At the GFN1-xTB (tight binding) level, WSSe in P3m1 shows a calculated E_g (direct) of 1.085 eV. As measured, WSSe (alloy, P63/mmc) has an optical gap of 1.77 eV (1 layer, micro-photoluminescence peak).
At the LAK level, a sheet of Ge2SSe shows a calculated E_g (direct) of 1.388 eV.
At the HSE06@PBE level, ordered MgSn0.5Si0.5O3 in R3 (-3% uniaxial strain along [0001]) shows a calculated E_g (direct) of 5.302 eV.
According to LAK, rutile tin dioxide (+1.5% biaxial strain in the (001) plane) has a calculated E_g (direct) of 1.536 eV. As measured, unstrained SnO2 (P42/mnm) has a band gap of 3.6 eV (300 K, optical).
According to HSE06@PBE, alpha-quartz GeO2 in P3221 (+1.5% uniaxial strain along [1-100], other dimensions held) has a calculated E_g (direct) of 5.322 eV. In the lab, unstrained GeO2 (hexagonal, quartz type, P3121) shows a band gap of 6.6 eV.
According to GW (G0W0 from PBE), GeSi5C6 in P3m1 (-4.5% biaxial strain in the (0001) plane) has a calculated E_g (direct) of 3.870 eV.
According to HSE06@PBE, CdBe4STe4 in Imm2 has a calculated E_g (direct) of 3.103 eV.
At the r2SCAN+rVV10 level, sodium tetrasulfide (NaS2) in I-42d shows a calculated E_g (direct) of 2.299 eV.
According to GW (G0W0 from PBE), rock-salt barium selenide in Fm-3m has a calculated E_g (direct) of 3.276 eV. In the lab, it shows a smallest direct gap of 3.66 eV (NaCl structure, 2 K, at X).
According to LDA, ordered PtS1.5Se0.5 in P3m1 has a calculated E_g (direct) of 0.755 eV.
At the HSE level, Mg2SnZnO4 in I4mm shows a calculated E_g (direct) of 3.508 eV.
At the r²SCAN level, GaAl2P2As in Imm2 (+3% shear strain between [001] and [100]) shows a calculated E_g (direct) of 1.892 eV.
At the PBE0@PBE level, ordered Sr0.5Ca0.5ZrO3 in Imm2 (at 15 GPa) shows a calculated E_g (direct) of 6.527 eV.
According to GGA-PBEsol, cubic bismuth stannate (at 3 GPa) has a calculated E_g (direct) of 2.938 eV.
At the GW (G0W0 from PBE) level, rock-salt cesium iodide shows a calculated E_g (direct) of 6.154 eV. In experiments on CsI (B2 (CsCl-type), Pm-3m), the band gap is 6.3 eV.
At the PBE+U level, ScCu2GaO4 in P2/m shows a calculated E_g (direct) of 1.750 eV.
At the PBE0@PBE level, TaNbO5 in Pmm2 shows a calculated E_g (direct) of 5.225 eV.
At the HSE06@PBE level, ordered W0.5Mo0.5O3 in Amm2 (-2% biaxial strain in the (001) plane) shows a calculated E_g (direct) of 3.245 eV.
At the HSE06@PBE level, a 2D form of MoSeTe (+2% biaxial strain in its plane) shows a calculated E_g (direct) of 1.652 eV.
According to GGA-PBE, cubic lithium bismuthide (+2.4% biaxial strain in the (001) plane, other dimensions held) has a calculated E_g (direct) of 0.865 eV.
According to HSE06@PBE, beta-K2Hg3Ge2S8 has a calculated E_g (direct) of 3.025 eV.
According to GW (G0W0 from PBE), ordered BiTe0.5Se0.5 in P3m1 (-1.5% uniaxial strain along [1-100]) (remark: doubtful: the step to a band edge, which was taken from another method's bands, may not hold here) has a calculated E_g (direct) of 0.360 eV.
At the GW (G0W0 from PBE) level, ordered Ga0.25Al0.75N in P3m1 (-1.6% uniaxial strain along [0001]) shows a calculated E_g (direct) of 4.999 eV. In the lab, Ga0.25Al0.75N (alloy, P63mc) shows a band gap of 5.2 eV (film, doped, 295 K, photoluminescence).
According to GGA-PBE, delafossite InAgO2 in R-3m (remark: doubtful: the gap is so narrow that the bands may be crossed or inverted) has a calculated E_g (direct) of 0.816 eV. In the lab, it shows a smallest direct gap of 3.0 eV (3-layer polytype, powder, diffuse reflectance).